We ran DFT (LDA) on the (11-20) GaInSb2 surface (P3m1) (8.9 Å thick layer) and found that its electron affinity is 4.00 eV.

When the (100) AsGa3P2 surface (I-4m2) (7.7 Å thick layer) is calculated with PET-MAD-S 1.6 (machine-learned potential), the surface energy is 0.79 J/m².

When the (11-20) N2SiZn surface (R3m) (7.7 Å thick layer) is calculated with HSE06@PBE, the ionization potential is 6.49 eV.

Experiment gives ZnSnO3 (phase not stated) a band gap of 3.5 eV (1e+20 carriers per cm³). We ran HSE06@PBE on Mg substituting for Zn in ZnSnO3 (R32) (1 in 8) and found that its calculated widest gap near the Fermi level is 3.187 eV and its calculated gap between filled and empty levels is 3.187 eV.

Measurements on bulk Si (diamond, Fd-3m) find a band gap of 1.14 eV (298 K). We ran DFT-PBE on the (001) surface of diamond cubic Si (Fd-3m) (10.9 Å film, hydrogen-capped) and found that its calculated band gap is 1.19 eV.

When InMnNi2 (Fm-3m) is measured, the ordered moment is 3.7 μB (for Mn, 15 K, XMCD). When Heusler InMnNi2 is calculated with DFT-PBE, the density of states within about 0.4 eV of the Fermi level is 0.699 states/eV per atom, the spin polarisation near the Fermi level is -29.96 % and the largest spin moment on one atom is 3.583 μB.

As measured, NiSi2 (Fm-3m) has a work function of 5.03 eV. We ran DFT-PBEsol on the (111) fluorite-type NiSi2 surface (15.6 Å thick layer) and found that its work function is 4.62 eV.

We ran SevenNet-0 (machine-learned potential) on SeTeZn2 (P3m1) and found that its elastic constant C44 is 11.53 GPa, its Poisson's ratio (Hill average) is 0.359, its longitudinal speed of sound in a polycrystal is 3.514 km/s, its transverse speed of sound in a polycrystal is 1.649 km/s and its elastic Debye temperature is 185.1 K.

When the neutral point defect V_Al (site 3 of 3) in Al3Ga4Sb7 (Cm) (42-site supercell, all Δμ = 0 relative to the elemental phases) is calculated with DFT-PBEsol (remark: doubtful), the defect formation energy is 2.16 eV.

We ran DFT-PBEsol on AlAsInP (Pm) and found that its shear modulus (Hill average) is 34.99 GPa, its Young's modulus (Hill average) is 89.94 GPa and its energy of mixing from In2PAs and Al2PAs in the Pmn21 structure is 10.70 meV/atom.

Experimentally, InSe (P63/mmc) has a band gap of 1.34 eV (as the energy of the lowest free exciton, at 17 K, by optical absorption, on a single crystal). When beta-InSe (P63/mmc) is calculated with PBE+D3, the calculated widest gap near the Fermi level is 0.354 eV and the calculated gap between filled and empty levels is 0.354 eV.

Experimentally, OSn (P4/nmm) has an ionisation energy of 4.65 eV (film, p-type, measured in air, photoelectron spectroscopy in air). We ran PBE+D3(BJ) on a 2D sheet of OSn (Pmn21) (2-layer) and found that its ionization potential is 5.13 eV.

We ran PBE+D3 on CsKTe3 (Cmc21) and found that its hole mass (harmonic mean over directions) is 0.973 m_e.

When the (101) surface of gamma-TiAl (P4/mmm) (13.9 Å film) is calculated with DFT-PBEsol, the density of states within about 0.2 eV of the Fermi level is 1.119 states/eV per atom.

Experiment gives undoped LiNbO3 (R3c) a band gap of 4.0 eV (approximate). We ran DFT-PBE on the neutral point defect V_Li in rhombohedral LiNbO3 (R3c) (40 atoms/cell) and found that its calculated widest gap near the Fermi level is 3.169 eV and its calculated gap between filled and empty levels is 0.000 eV.

When the neutral point defect V_Se (site 1 of 3) in Ga4Se3Te (P3m1) (32-site supercell, all Δμ = 0 relative to the elemental phases) is calculated with PET-OMAD-S+D3(BJ) (machine-learned potential), the defect formation energy is 2.96 eV.

We ran rigid-ion Morse (force field) on the (100) BaO6SnSrTi surface (I-4) (11.3 Å thick layer) (remark: doubtful) and found that its surface energy is 1.77 J/m².

When a neutral Si vacancy (site 6 of 8) in Hf3ZrTi4Si8 (Pm) (32-atom cell, from the pure elements) is calculated with DFT-r2SCAN (remark: doubtful: it includes the strain energy of another functional's geometry), the defect formation energy is 2.56 eV.

When a film with its surfaces parallel to the (11-20) planes of AlCaSi (about 10 Å thick, orientation given in the ordered crystal's axes, with barium in place of the outermost calcium) is calculated with PBE+D4, the density of states within about 0.2 eV of the Fermi level is 0.483 states/eV per atom.

We ran DFT-PBEsol on the point defect B_N (next to 3 Hf and 3 Ti) in CHf2N4Ti3 (R-3m) (B doping level: 8.33%) and found that its density of states within about 0.4 eV of the Fermi level is 0.321 states/eV per atom.

When the (001) GeO4Si surface (C2) (12.7 Å thick layer) is calculated with HSE06@PBE, the electron affinity is 4.84 eV.

We ran PET-OMat-S (machine-learned potential) on the (001) rutile-type F2V surface (6.5 Å thick layer) and found that its surface energy is 0.99 J/m².

When PbHgTe2 (P3m1) is calculated with rev-vdW-DF2, the volume is 38.6 Å³ per atom.

When the (001) surface of NiBi2 (C2/m) (5.5 Å film) is calculated with DFT-PBE, the mean distance to the nearest neighbour is 2.645 Å, the distance between the film's outermost nuclei is 3.329 Å and the shortest distance between two atoms is 2.552 Å.